DFT results

[PET-OMat-S (machine-learned potential)] BiGaTe2 (R-3m, no. 166) (remark: without LO-TO splitting): highest optical phonon frequency at Γ = 112 cm^-1
[DFT-r2SCAN] CaWO4 (calcium wolframate) (I4_1/a, no. 88), ε_[001] = +1%, uniaxial (remark: without LO-TO splitting): highest optical phonon frequency at Γ = 925 cm^-1; vs observed: unstrained CaWO4 (I41/a): highest zone-centre phonon = 911 cm⁻¹ (room-temperature Raman scattering)
[DFT-PBEsol] YZn2 (P6/mmm, no. 191): D(E) averaged from about 0.2 eV below to about 0.2 eV above EF = 0.733 states/eV per atom, average Fermi velocity = 4.587 10⁵ m/s, modulus of rigidity (Hill average) = 43.83 GPa, Hill Young's modulus EH = 110.2 GPa, elastic stiffness coefficient c11 = 156.8 GPa, elastic stiffness coefficient c12 = 47.15 GPa
[TPSS] Mg2Ca2Sr2AsP3 (Cm, no. 8), shear strain of +2.25% between the [001] and [010] directions: calculated Eg (direct) = 1.435 eV
[RS-DDH] SnZrSSe3 (P3m1, no. 156), at 1 GPa: calculated Eg (direct) = 1.641 eV
[DFT-HSE06] In5As2Sb3 (R3m): D(E) averaged from about 0.2 eV below to about 0.2 eV above EF = 0.026 states/eV per atom
[SG4] Al7AuCa2 (P4mm, no. 99): D(E) averaged from about 0.2 eV below to about 0.2 eV above EF = 0.236 states/eV per atom
[PET-MAD-S 1.6 (machine-learned potential)] Au4Ag2ZnCd (I4/mmm), +3% uniaxial strain along [110], other dimensions held (remark: without LO-TO splitting): highest optical phonon frequency at Γ = 145 cm^-1
[DFT-HSE06] Al2In2P3Sb (R3m, no. 160): incompressibility = 69 GPa
[HISS+SOC] Ta2Ca3O8 (C2/m, no. 12), in the unit cell of Ca3V2O8: calculated Eg (direct) = 6.759 eV
[DFT-r2SCAN] CsBr (P63/mmc): mean electronic dielectric constant ε∞ = 2.456, n∞ (orientational average) = 1.567, birefringence (ne − no) = 0.022; vs observed: CsBr (Pm-3m): electronic permittivity = 2.87, refractive index = 1.6779 (at 1000 nm, 293 K)
[DFT (LDA)] Ti6Al2N (P-3m1) (remark: doubtful: it includes the strain energy of another functional's geometry): ΔHf = -0.75 eV atom⁻¹